Calculated properties

With DFT (PBEsol), we obtain for ZnSr₂O₂Br₂ (space group C2/m, monoclinic) (-1% biaxial strain in the (100) plane) an E_strained − E_unstrained of 0.917 meV atom⁻¹ and an average in-plane stress (tensile positive) of -0.703 GPa.
Calculations on ZrRb₂Cl₂Br₄ (space group C2/m, monoclinic) (-1% uniaxial strain along [010]) with DFT (r2SCAN) yield a static dielectric constant ε0 of 9.
Calculations on Ni₃Pt₆CoFe₂ (space group C2/m, monoclinic) with DFT (r2SCAN) yield an E_form of -0.3 eV per atom.
With r²SCAN+D3(BJ), we obtain for Mo₂HfWS₈ (space group P-6m2, hexagonal) (on the lattice of WTiMo2S8) a theoretical E_gap of 0.0 eV.
With DFT (r2SCAN), we obtain for PbHgCuAgTe₄ (space group I-4, tetragonal) a near-Fermi-level density of states (DOS, window half-width ≈ 0.2 eV) of 0.237 states/eV per atom.
With MACE-MPA-0 (machine-learned potential), we obtain for Ni₄Co (space group Immm, orthorhombic) an E_form of 0.0 eV per atom.
Calculations on Cd3ZnTe4 (space group Pmm2) with PET-MAD-S 1.6 (machine-learned potential) yield a Hill-averaged shear modulus GH of 15.00 GPa, a VRH-averaged elastic modulus E of 39.97 GPa, a Poisson's ratio (Hill) of 0.333, a polycrystalline longitudinal elastic wave velocity vl of 3.245 km/s, a polycrystalline shear wave velocity of 1.626 km/s and a Debye temperature from elastic constants of 168.6 K.
Calculations on LiNbRhIn (space group F-43m) with DFT (r2SCAN) yield an E_form of -0.5 eV per atom.
Calculations on Ge4SSe2Te (space group R3m) with DFT (r2SCAN) yield a conduction-band effective mass of 0.25 m₀.
With HSE06+D3(BJ), we obtain for Pt5Se6Te4 (space group P3m1) (at 1.5 GPa) a near-Fermi-level density of states (DOS, window half-width ≈ 0.4 eV) of 0.240 states/eV per atom.
When AuK3Se2 (R-3c) is measured, the volume is 34.49 Å³/atom (diffraction). Calculations on AuK₃Se₂ (space group R-3c, rhombohedral) with DFT (PBEsol) yield a volume of 34 A^3/atom.
With GFN1-xTB (tight binding), we obtain for AlB3N4 (space group Pm) (-1.5% uniaxial strain along [001]) a volume of 8 A^3/atom.
Experiment gives LiO (P63/mmc) at ambient pressure a volume of 8.37 Å³/atom (diffraction). With DFT (r2SCAN), we obtain for lithium peroxide (space group C2/m, monoclinic) (at 1.5 GPa) a volume of 9 A^3/atom.
Calculations on TiCu₃LiS₄ (space group P-43m, cubic) with DFT (r2SCAN) yield an E_form of -1.0 eV per atom.
Calculations on CoAl₂ (space group P4/mmm, tetragonal) with hybrid DFT (HSE06) yield a near-Fermi-level density of states (DOS, window half-width ≈ 0.4 eV) of 0.274 states/eV per atom, a Hill-averaged shear modulus GH of 74.97 GPa, a VRH-averaged elastic modulus E of 190.4 GPa, an ω_max(Γ) of the simulation cell of 419.7 cm⁻¹, a Poisson's ratio (Hill) of 0.270 and a polycrystalline longitudinal elastic wave velocity vl of 7.406 km/s.
With rVV10, we obtain for 1T-niobium ditelluride a near-Fermi-level density of states (DOS, window half-width ≈ 0.4 eV) of 0.646 states/eV per atom.
Calculations on ordered Mg₀.₂Cd₀.₈Se (space group R3m, rhombohedral) (+2.4% biaxial strain in the (0001) plane, other dimensions held) with DFT (r2SCAN) (remark: without LO-TO splitting) yield a highest phonon wavenumber at q = 0 (without LO–TO splitting) of 286 cm⁻¹.
Calculations on ordered Sr₁.₅Ca₀.₅Li (space group P4/mmm, tetragonal) (on the lattice of Sr3CaZn2) with DFT-LDA yield a near-Fermi-level density of states (DOS, window half-width ≈ 0.2 eV) of 1.093 states/eV per atom.
Calculations on GaSb (space group R-3m) (+2% uniaxial strain along [0001]) with DFT (r2SCAN) yield an E_strained − E_unstrained of 3.659 meV atom⁻¹ and a uniaxial stress (+ tensile, − compressive) of 1.975 GPa.
With DFT (PBEsol), we obtain for Hf₂ScLuGe₈ (space group Cm, monoclinic) a volume of 18 A^3/atom.
With DFT (PBEsol), we obtain for Cd₄MgS₂Te₃ (space group R3m, rhombohedral) (remark: doubtful: the gap is so narrow that the bands may be crossed or inverted) a theoretical E_gap of 0.1 eV.
Calculations on Al₂La₆CO (space group Fm-3m, cubic) with AM05 (remark: doubtful: it includes the strain energy of another functional's geometry) yield an E_form of -0.8 eV per atom.
Calculations on Pt₃HfS₈ (space group P-3m1, trigonal) (+3% biaxial strain in the (0001) plane, other dimensions held) with rVV10 yield a wavenumber of the lowest-lying optical phonon at the Brillouin zone centre (negative if imaginary) of 17.57 cm⁻¹.
Calculations on Ga₂H₂IBr₃ (space group P3m1, trigonal) with r²SCAN+D3(BJ) yield an E_form of -0.2 eV per atom.